First-principles data

NaNbO$_3$ (sodium niobium oxide) (Pm$\bar{3}$m) by PBE+D3(BJ)-ATM => shear modulus (VRH average) 105.7 GPa, aggregate Young's modulus Y (VRH) 267.0 GPa, total energy with respect to the R$\bar{3}$ structure 29.47 meV atom⁻¹, Poisson's ratio (Voigt–Reuss–Hill average) 0.263, longitudinal wave velocity of the polycrystalline aggregate 8.656 km s⁻¹
HgCdSeTe (P3m1) by Stillinger-Weber (force field) => shear modulus (VRH average) 19.50 GPa, aggregate Young's modulus Y (VRH) 51.36 GPa, second-order elastic constant C$_{11}$ 74.46 GPa, second-order elastic constant C$_{12}$ 35.41 GPa, second-order elastic constant C$_{13}$ 30.77 GPa, second-order elastic constant C$_{33}$ 77.19 GPa
PtNi3AuZn3 (P-4m2) by PET-OMat-S (machine-learned potential) => shear modulus (VRH average) 48.13 GPa, aggregate Young's modulus Y (VRH) 130.9 GPa, second-order elastic constant C$_{11}$ 196.8 GPa, second-order elastic constant C$_{12}$ 137.9 GPa, second-order elastic constant C$_{13}$ 137.0 GPa, second-order elastic constant C$_{33}$ 190.4 GPa
Sn$_2$TiS$_4$Se$_2$ (P$\bar{3}$m1) by PET-MAD-S 1.6+D3(BJ) (machine-learned potential) => shear modulus (VRH average) 22.85 GPa, aggregate Young's modulus Y (VRH) 57.08 GPa, second-order elastic constant C$_{11}$ 124.8 GPa, second-order elastic constant C$_{12}$ 35.67 GPa, second-order elastic constant C$_{13}$ 11.56 GPa, second-order elastic constant C$_{33}$ 38.21 GPa
Ga$_2$Cu$_2$SSe$_3$ (C2) by PET-OMAD-S (machine-learned potential) => shear modulus (VRH average) 28.73 GPa, aggregate Young's modulus Y (VRH) 75.90 GPa
ε-FeSi (P213) by SevenNet-l3i5 (machine-learned potential) => shear modulus (VRH average) 68.84 GPa, aggregate Young's modulus Y (VRH) 184.0 GPa, second-order elastic constant C$_{11}$ 250.7 GPa, second-order elastic constant C$_{12}$ 155.9 GPa, second-order elastic constant C$_{44}$ 88.40 GPa [experimental value: shear modulus = 116.5 GPa (ultrasonic interferometry with synchrotron X-rays), Young's modulus = 312 GPa (polycrystal, 273 K, flexural resonance), C11 = 346.3 GPa (single crystal, 6.5 K, ultrasonic pulse-echo), C12 = 113 GPa (single crystal, 300 K), C44 = 125.2 GPa (single crystal, 300 K)]
SnSi (Pmma) by DFT-LDA => shear modulus (VRH average) 39.69 GPa, aggregate Young's modulus Y (VRH) 98.95 GPa
NbYMn$_2$O$_6$ (Cc) by MACE-MPA-0 (machine-learned potential) => shear modulus (VRH average) 23.70 GPa, aggregate Young's modulus Y (VRH) 65.98 GPa, Poisson's ratio (Voigt–Reuss–Hill average) 0.392, longitudinal wave velocity of the polycrystalline aggregate 5.431 km s⁻¹, polycrystalline transverse sound velocity 2.287 km s⁻¹, θ$_D$ from elastic constants 317.9 K
TaF5 (I4/m) by DFT-LDA => shear modulus (VRH average) 29.05 GPa, aggregate Young's modulus Y (VRH) 71.22 GPa, second-order elastic constant C$_{11}$ 38.80 GPa, second-order elastic constant C$_{12}$ 21.37 GPa, second-order elastic constant C$_{13}$ 10.92 GPa
Bi$_3$Sb (Pm) by DFT-LDA => shear modulus (VRH average) 20.52 GPa, aggregate Young's modulus Y (VRH) 52.75 GPa, Poisson's ratio (Voigt–Reuss–Hill average) 0.285, longitudinal wave velocity of the polycrystalline aggregate 2.696 km s⁻¹, polycrystalline transverse sound velocity 1.478 km s⁻¹, θ$_D$ from elastic constants 152.8 K
wurtzite indium(III) nitride by DFT-LDA => shear modulus (VRH average) 50.36 GPa, aggregate Young's modulus Y (VRH) 134.3 GPa, second-order elastic constant C$_{11}$ 209.8 GPa, second-order elastic constant C$_{12}$ 108.7 GPa, second-order elastic constant C$_{13}$ 89.96 GPa, second-order elastic constant C$_{33}$ 212.1 GPa [experimental value: C12 = 104 GPa (wurtzite, 300 K); InN (P63mc): C11 = 225 GPa (film, grazing-incidence inelastic x-ray scattering), C13 = 108 GPa (film, grazing-incidence inelastic x-ray scattering), C33 = 265 GPa (film, grazing-incidence inelastic x-ray scattering)]
CdHgS$_2$ (P3m1) by SevenNet-l3i5+D3(BJ) (machine-learned potential) => shear modulus (VRH average) 12.37 GPa, aggregate Young's modulus Y (VRH) 34.63 GPa, second-order elastic constant C$_{11}$ 75.09 GPa, second-order elastic constant C$_{12}$ 52.46 GPa, second-order elastic constant C$_{13}$ 43.98 GPa, second-order elastic constant C$_{33}$ 83.89 GPa
Ru4HgPb (P-6m2) by MACE-MPA-0 (machine-learned potential) => shear modulus (VRH average) 39.70 GPa, aggregate Young's modulus Y (VRH) 111.3 GPa, second-order elastic constant C$_{11}$ 255.1 GPa, second-order elastic constant C$_{12}$ 188.2 GPa, second-order elastic constant C$_{13}$ 109.7 GPa, second-order elastic constant C$_{33}$ 382.3 GPa
zinc blende gallium(III) arsenide (F$\bar{4}$3m) by PET-OMAD-S (machine-learned potential) => shear modulus (VRH average) 37.52 GPa, aggregate Young's modulus Y (VRH) 94.08 GPa, second-order elastic constant C$_{11}$ 97.15 GPa, second-order elastic constant C$_{12}$ 46.94 GPa, second-order elastic constant C$_{44}$ 49.13 GPa, Poisson's ratio (Voigt–Reuss–Hill average) 0.254 [experimental value: shear modulus = 46.6 GPa, Young's modulus = 116 GPa, C11 = 119 GPa (zincblende, 300 K, recommended value), C12 = 53.8 GPa (cubic, single crystal), C44 = 59.4 GPa (at room temperature, on a single crystal), Poisson's ratio = 0.24]
InGaAlP3 (P3m1) by PET-MAD-S 1.6 (machine-learned potential) => shear modulus (VRH average) 40.74 GPa, aggregate Young's modulus Y (VRH) 103.2 GPa, second-order elastic constant C$_{11}$ 134.1 GPa, second-order elastic constant C$_{12}$ 46.28 GPa, second-order elastic constant C$_{13}$ 37.09 GPa, second-order elastic constant C$_{33}$ 153.3 GPa
CdPbS$_2$ (R$\bar{3}$m) by PET-MAD-S 1.6 (machine-learned potential) => shear modulus (VRH average) 25.35 GPa, aggregate Young's modulus Y (VRH) 67.47 GPa, second-order elastic constant C$_{11}$ 96.94 GPa, second-order elastic constant C$_{12}$ 52.57 GPa, second-order elastic constant C$_{13}$ 49.71 GPa, second-order elastic constant C$_{33}$ 100.6 GPa